Calculated properties

* C15 ZrCr2 (Fd-3m): DFT (LDA) volume 14.2 Å³ per atom [observed: volume 15.65 Å³/atom (diffraction)]
* tantalum (Im3̄m): RPBE isotropic shear modulus 63.1 GPa, isotropic Young's modulus 170 GPa, isotropic Poisson's ratio 0.349, elastic constant C11 253 GPa, elastic constant C12 156 GPa, elastic constant C13 156 GPa [observed: shear modulus 69 GPa (annealed), Young's modulus 186.33 GPa (0.08 mm wire), Poisson's ratio 0.342 (bcc), C11 267 GPa (bcc), C12 160.9 GPa (bcc, 298 K)]
* tetrapotassium hexaniobate (Pna2₁), geometry: r2SCAN: G0W0@r²SCAN, plus r²SCAN's shift by spin-orbit coupling calculated band gap 4.73 eV [observed: band gap 3.4 eV (layered structure)]
* TiBr4 (Pa-3): DFT-PBE volume 48.7 Å³ per atom [observed: volume 35.67 Å³/atom (diffraction)]
* CuMnO2 (C2/m): rVV10 spin moment of Mn 3.09 μB [observed: ordered moment 3.03 μB (for Mn, roughly, at 4 K, by neutron diffraction, on a powder)]
* Cr7C3 (Pnma): hybrid DFT (HSE06) spin moment of Cr 2.94 μB
* kyawthuite (BiSbO4) (C2/c): optB86b-vdW formation energy -1.49 eV per atom
* Ni₂VGa (Fm3̄m): vdW-DF3-opt2 formation energy -0.29 eV per atom
* rhombohedral bismuth (R3̄m): r²SCAN+D3 lattice constant a 4.515 Å, lattice constant c 12.082 Å [observed: a = 4.537, c = 11.838 Å (trigonal, hexagonal axes)]
* lanthanum dititanate (P2₁): DFT-PBE electronic permittivity 5.53
* geikielite (MgTiO3) (R-3): optB88-vdW bulk modulus 169 GPa [observed: bulk modulus 161 GPa (single crystal, high-pressure single-crystal X-ray diffraction)]
* rock-salt HfN (Fm-3m): BLYP bulk modulus 246 GPa [observed: bulk modulus 306 GPa (rock salt, from single-crystal elastic constants)]
* TiB (Pnma): vdW-DF2 formation energy -0.69 eV per atom [observed: formation enthalpy -160 kJ/mol (298 K)]
* K₃SmGa₃B₁₂S₁₂I (P6₃22): rVV10 lattice constant a 12.872 Å, lattice constant c 9.387 Å [observed: a = 12.921, c = 9.318 Å (293 K, diffraction)]
* NbMn2 (P63/mmc): rev-vdW-DF2 formation energy -0.19 eV per atom [observed: formation enthalpy -45.2 kJ/mol (at 298 K, by drop calorimetry)]
* palladium iodate (Pbca): PBE0 formation energy -0.22 eV per atom